Task: estimate the PBEsol+DMFT result for RuFe2ZnC in P4/mmm (+3.6% uniaxial strain along [001]).
Answer: largest lasting moment of a d shell in the paramagnet 1.406 μB, largest instantaneous moment of a d shell 2.095 μB and mass enhancement of the quasiparticles 3.855

Q: What does rVV10 give for V2SSe3 in Pmm2?
A: The net magnetic moment is 0.30 μB/atom.

Task: estimate the PBEsol result for Ti6CSe2 in C2/m.
Answer: formation energy -0.87 eV/atom

Q: What does PBEsol give for Ag6AlIn3 in Cm?
A: The density is 9.173 g/cm³, the mean distance to the nearest neighbour is 2.833 Å, the lattice constant a is 15.13 Å, the lattice constant b is 3.018 Å, the lattice constant c is 8.314 Å and the β of the conventional cell is 103.8 °.

Task: estimate the PBEsol result for orthorhombic Zr₃CuN in Cmcm.
Answer: formation energy -0.95 eV/atom

Q: What does PBEsol give for Cu6SiGe in Pmm2 (-2% uniaxial strain along [100])?
A: The density of states within about 0.2 eV of the Fermi level is 0.273 states/eV per atom, the energy relative to the unstrained cell is 2.663 meV/atom and the uniaxial stress, positive in tension is -3.465 GPa.

Task: estimate the HSE06 result for rhombohedral BaAl₂SnO₆ in R3̄ (using the BaAl₂PbO₆ cell parameters).
Answer: computed band gap 5.07 eV

Task: estimate the PET-OMat-S (machine-learned potential) result for tetragonal Cs₂RuCl₅Br in I4mm ([100] axis strained by +1.5%, remaining dimensions unchanged).
Answer: energy relative to the unstrained cell 0.383 meV/atom and uniaxial stress, positive in tension 0.236 GPa

Q: What does optPBE-vdW give for PrNiO2 in P4/mmm?
A: The volume is 12.7 Å³/atom.

Q: What does AM05 give for wurtzite aluminum arsenide in P6₃mc?
A: The hole mass (harmonic mean over directions) is 0.297 m_e.

Task: estimate the r²SCAN result for beta-dichromium nitride in P3̄1m (at 16 gigapascals).
Answer: change in volume -4.474 %

Q: What does EAM (force field) give for monoclinic Pt₃Ag₂Cu₂ in C2/m?
A: The shear modulus (Hill average) is 54.43 GPa, the Young's modulus (Hill average) is 147.6 GPa, the Poisson's ratio (Hill average) is 0.356, the longitudinal speed of sound in a polycrystal is 3.996 km/s, the transverse speed of sound in a polycrystal is 1.890 km/s and the elastic Debye temperature is 260.0 K.

Q: What does PBEsol give for cubic nickel in Fm3̄m?
A: The orbital moment of the most magnetic element is 0.046 μB.

Task: estimate the r²SCAN+D3(BJ) result for trigonal SbSe₂ in P3̄m1.
Answer: density 5.867 g/cm³, mean distance to the nearest neighbour 2.771 Å, lattice constant a 3.838 Å, lattice constant c 6.207 Å and shortest distance from Sb to another atom 2.771 Å

Q: What does vdW-DF3-opt2 give for hexagonal ScAl₂P₆ in P6/mmm?
A: The density of states within about 0.2 eV of the Fermi level is 0.352 states/eV per atom.

Task: estimate the r²SCAN result for rhombohedral Sc₂Y₂GaAs₅ in R3̄m.
Answer: density 5.388 g/cm³, mean distance to the nearest neighbour 2.771 Å, lattice constant a 3.956 Å, lattice constant c 48.57 Å and mean distance from the As site to its 6 nearest neighbours 2.801 Å

Q: What does LDA give for trigonal W₃ZrS₇Te in P3m1 (remark: doubtful: it includes the strain energy of another functional's geometry)?
A: The formation energy is -0.98 eV/atom.

Task: estimate the r²SCAN result for Ag4Ge2S4TeSe in Cm (+2% biaxial strain in the (001) plane, other dimensions held).
Answer: mean distance to the nearest neighbour 2.387 Å, shortest distance from Ag to its first shell of neighbours 2.555 Å and longest distance from Ag to its first shell of neighbours 2.840 Å

Task: estimate the HSE06 result for Ba2N6BrF in Pm.
Answer: formation energy -1.07 eV/atom

Task: estimate the r²SCAN+rVV10 result for cubic AlSe₂ in Pa3̄ (remark: doubtful: it includes the strain energy of another functional's geometry).
Answer: formation energy -0.59 eV/atom

Task: estimate the r²SCAN result for tetragonal Ti₈MoWCo₆ in I4/mmm (using the Ti₈MoWRh₆ cell parameters).
Answer: net magnetic moment 0.26 μB/atom

Q: What does vdW-DF-cx give for orthorhombic Mg₆Pd₂AlGa in Pmm2 (under uniaxial strain of +1% in the [010] direction)?
A: The density of states within about 0.2 eV of the Fermi level is 0.364 states/eV per atom.

Task: estimate the PET-OMat-S (machine-learned potential) result for MgZnLa2In2 in Cmcm.
Answer: volume 28.0 Å³/atom

Q: What does r²SCAN+D3(BJ) give for triclinic C₅H₆N₂O₅ in P1̄ ((001) biaxial strain, ε = +1.2%)?
A: The lattice constant a is 5.867 Å, the lattice constant b is 6.706 Å, the lattice constant c is 9.337 Å, the density is 1.768 g/cm³, the mean distance to the nearest neighbour is 1.112 Å and the shortest distance from C to its first shell of neighbours is 1.078 Å.
In the lab, C5H6N2O5 (P-1) shows a = 5.899, b = 6.929, c = 9.592 Å (single crystal, 298 K, single-crystal X-ray diffraction, on the paper's own axes).